At the r²SCAN level, tetragonal Cs2F5MoO in I4mm, no. 107 shows a volume of 21.1 Å³/atom.
At the PBEsol level, rhombohedral KO2Rh in R3m, no. 160 shows a volume of 12.5 Å³/atom.
According to PBEsol, τ-AlMn has a volume of 12.8 Å³/atom.
According to PET-OMAD-S (machine-learned potential), trigonal Al3As2InN2 in P3m1, no. 156 has a volume of 17.5 Å³/atom.
According to PBEsol, hexagonal GaInO3 (-0.75% uniaxial strain along [11-20]) has a volume of 11.5 Å³/atom. In the lab, unstrained GaInO3 (P63/mmc) shows a volume of 11.42 Å³/atom (diffraction).
According to PBEsol, Cu4SnSb in R-3m has a volume of 16.5 Å³/atom.
At the LDA level, trigonal NiRu in P-3m1, no. 164 shows a volume of 11.8 Å³/atom.
According to PBEsol, tetragonal Br2Cs2K2O in I4/mmm, no. 139 has a volume of 34.4 Å³/atom.
According to HSE12, tetragonal Ag2AsCuS4 in I-4, no. 82 has a volume of 21.2 Å³/atom.
According to PET-OMat-S (machine-learned potential), trigonal N3Sn2Y in P-3m1, no. 164 has a volume of 14.7 Å³/atom.
At the LDA level, Pb4Cd2Se3Te3 in Cm shows a volume of 27.7 Å³/atom.
According to MACE-MPA-0 (machine-learned potential), tetragonal CaSe2Y in P4/mmm, no. 123 has a volume of 24.9 Å³/atom.
At the r2SCAN+D3(BJ) level, tetragonal CdCl4Cu2 in P-42m, no. 111 shows a volume of 22.7 Å³/atom.
According to PBEsol, Cs2CaCd2S4 in C2/m (+1.2% uniaxial strain along [100]) has a volume of 28.2 Å³/atom.
According to N12, tetragonal Ga4Pt3Sr in P4/mmm, no. 123 has a volume of 18.8 Å³/atom.
At the r²SCAN level, Heusler MgNi2Sb shows a volume of 14.3 Å³/atom. When it is measured, the volume is 13.84 Å³/atom (diffraction).